First-principles data

According to r2SCANh, of the electrons alone, at long wavelengths, huntite-type NdAl3(BO3)4 has a birefringence δ of 0.071 and an index of refraction of 1.746. In the lab, NdAl3(BO3)4 (R32) shows a refractive index of 1.79 (huntite, in the basal plane).

At the r2SCAN+U, of the electrons alone, at long wavelengths level, gamma-Ca2SiO4 (Pnma) shows a birefringence δ of 0.018 and an index of refraction of 1.680. In experiments on it, the size of the birefringence is 0.012 (γ) and the refractive index is 1.654 (γ, at 589 nm, greatest principal value).

At the r2SCAN, of the electrons alone, at long wavelengths level, beta-TaON (P21/c) shows a birefringence δ of 0.281 and an index of refraction of 2.810.

According to PBE0, of the electrons alone, at long wavelengths, cubic S1 Sr1 (Pm-3m, No. 221) has a birefringence δ of 0.000 and an index of refraction of 2.241. Measurements on S1 Sr1 (Fm-3m) find a refractive index of 2.107 (at 589 nm, tabulated sodium D-line value).

According to r2SCAN0, of the electrons alone, at long wavelengths, ν-DyBO3 has a birefringence δ of 0.103 and an index of refraction of 1.775.

At the HSE06, of the electrons alone, at long wavelengths level, tetragonal Ca1 Mg1 O2 (P-4m2, No. 115) shows a birefringence δ of 0.020 and an index of refraction of 1.703.

According to HSEsol, of the electrons alone, at long wavelengths, cubic ordered Mg0.75Hg0.25Te (P-43m, No. 215) has a birefringence δ of 0.000 and an index of refraction of 2.479.

According to r2SCAN0, of the electrons alone, at long wavelengths, GaSiO3 (P-31m) has a birefringence δ of 0.046 and an index of refraction of 1.758.

According to r2SCANh, of the electrons alone, at long wavelengths, orthorhombic Nb2 O10 Sr5 (Cmc21, No. 36) has a birefringence δ of 0.050 and an index of refraction of 1.893.

According to r2SCANh, of the electrons alone, at long wavelengths, DyO(NO3) (Aem2) has a birefringence δ of 0.113 and an index of refraction of 1.703.

According to HSE06, on the structure from r2SCAN+U, of the electrons alone, at long wavelengths, trigonal Mn3 Nb6 O11 (P-3m1, No. 164) has a birefringence δ of 0.257 and an index of refraction of 2.615.

At the PBE0, of the electrons alone, at long wavelengths level, cubic PbZrO3 (Pm-3m, No. 221) shows a birefringence δ of 0.000 and an index of refraction of 2.382. As measured, PbZrO3 (Pbam) has a refractive index of 2.2 (at 589 nm, greatest principal value).